Calculated properties

[PBEsol] delafossite ScAgO2 (R-3m): volume per atom = 13.6 Å^3/atom
[r2SCAN] niobium monoarsenide (I4_1md): volume per atom = 17.7 Å^3/atom; vs measured: volume 17.39 Å³/atom (diffraction)
[PET-MAD-S 1.6 (machine-learned potential)] InAlAsSb (Pmm2): volume per atom = 28.7 Å^3/atom
[LDA] AgPb (P4/mmm), 1 + 1 superlattice: volume per atom = 22.0 Å^3/atom